Computed values

1. BaNd2S4 (space group I-42d): r²SCAN with independent particles and HSE06's gap, at 589 nm (remark: 4f levels left out) optical birefringence at λ = 589 nm (provided ħω is below the direct bandgap) 0.033, sub-direct-gap refractive index n(589 nm) 2.74
2. Sc6AsS5 (space group C2/m): r²SCAN, from the optical spectrum conduction-electron plasma energy 5.30 eV
3. Rb3YF6 (space group I4/mmm): r²SCAN0 (remark: without LO-TO splitting) highest phonon wavenumber at q = 0 (without LO–TO splitting) 502 cm⁻¹
4. antiperovskite Mn3ZnN (space group Pm-3m): DFT-r2SCAN atomic volume 12 Å3/atom; vs measured: volume 11.88 Å³/atom (diffraction)